Calculated properties

rVV10 run on C12H4I4O2S4 [P-1], under 2 GPa pressure finished: volume = 15 A^3/atom [experiment: C12H4I4O2S4 (P-1) at ambient pressure: volume 17.76 Å³/atom (300 K, diffraction)]
PET-OMat-S (machine-learned potential) run on Ta6Pd7 [R-3m] finished: lowest zone-center optical phonon frequency (negative if imaginary) = 40.35 cm⁻¹
GGA-PBEsol run on FePt2 [I41/amd] (remark: not the ground state) finished: volume = 14 A^3/atom
BLYP+SOC run on Ta2WFe [P4/mmm], spins alternating (001) planes finished: computed band gap E_g = 0.0 eV
HSE run on TlSrF3 [Pm-3m], at the lattice parameters of TlYbF3 finished: computed smallest direct gap = 5.695 eV, 50th-percentile optical transition energy = 9.981 eV
GW (G₀W₀@PBE) run on cubic K3AlF6, starting from the Fm-3m structure finished: computed smallest direct gap = 10.21 eV
GGA-PBEsol run on GdAu2Mg [Fm-3m] finished: computed band gap E_g = 0.0 eV
evGW0@r2SCAN run on ordered NaPt2Se0.5S2.5 [Cm] finished: computed smallest direct gap = 1.992 eV
GGA-PBEsol run on HfSi5N8 [F-43m] finished: reciprocal of the direction-averaged inverse hole effective mass = 1.348 m_0, G_Hill = 144.4 GPa, Young's modulus (Voigt–Reuss–Hill average) = 368.7 GPa, stiffness matrix element C11 = 403.2 GPa, stiffness matrix element C12 = 210.9 GPa
r²SCAN run on ordered AlTa0.5Nb0.5O4 [Cm], biaxially strained by -3% in the (100) plane finished: distance from niobium to the furthest atom in its first coordination sphere = 2.243 Å, strain perpendicular to the (100) plane = 2.886 %
r²SCAN run on Cu4Zn2SiGeSe4Te4 [Amm2], on the lattice of Cu4Zn2SiGeS4Te4 finished: average nearest-neighbor distance = 2.386 Å, ⟨d_NN⟩ (Se site, 4-fold coordination) = 2.374 Å
TASK run on C18H10Cl2O2S2 [P-1], under 0.5 GPa pressure (remark: doubtful) finished: electron effective mass = 5.81 m_0
GGA-PBEsol run on chalcopyrite CdSnAs2, biaxially strained by +1.5% in the (110) plane finished: energy difference ΔE with respect to the unstrained lattice = 3.659 meV/atom, mean in-plane normal stress in the tension-positive convention = 1.450 GPa
vdW-DF-cx run on CrIr2Zn [P4/mmm] finished: volume = 13 A^3/atom
HSE run on Fe2Ni9Sn [P4/mmm] (remark: doubtful: it includes the strain energy of another functional's geometry) finished: formation enthalpy = -0.2 eV/atom
HSE06@PBE run on Mg2SeTe [P-4m2] finished: computed smallest direct gap = 2.757 eV
PBEsol+SOC run on Sc4IrCo [P4/mmm] (remark: doubtful) finished: DOS near E_F (about ±0.2 eV) = 0.859 states/eV per atom
rSCAN run on BeCdSeTe [P-4m2] finished: computed band gap E_g = 1.7 eV
HSE06+D3(BJ) run on C17H15NS4 [P1] finished: computed band gap E_g = 1.7 eV
GGA-PBEsol run on NbRh4Al5 [P4/mmm] finished: volume = 14 A^3/atom
r²SCAN run on ZrTiN2 [C2], -3% biaxial strain in the (010) plane finished: lattice parameter a = 10.52 Å, lattice parameter b = 6.413 Å, c = 5.248 Å, density ρ = 6.646 g/cm³, average nearest-neighbor distance = 2.119 Å, distance from titanium to the closest atom in its first coordination shell = 2.080 Å
PET-MAD-S 1.6 (machine-learned potential) run on Mg4ZnTe5 [R-3m] finished: lowest zone-center optical phonon frequency (negative if imaginary) = 23.17 cm⁻¹
MACE-MPA-0 (machine-learned potential) run on Mg5Pd4Fe [P4/mmm] (remark: doubtful: it relaxed to a cell whose proportions differ from the given one's by over 8%) finished: G_Hill = 30.33 GPa, Young's modulus (Voigt–Reuss–Hill average) = 80.96 GPa, stiffness matrix element C11 = 103.9 GPa, stiffness matrix element C12 = 75.52 GPa, stiffness matrix element C13 = 74.32 GPa, stiffness matrix element C33 = 85.63 GPa
GGA-PBEsol run on ZrS2 [Fd-3m] finished: formation enthalpy = -1.7 eV/atom [experiment: ZrS2 (hexagonal, P-3m1): formation enthalpy -1.995 eV/atom (298 K)]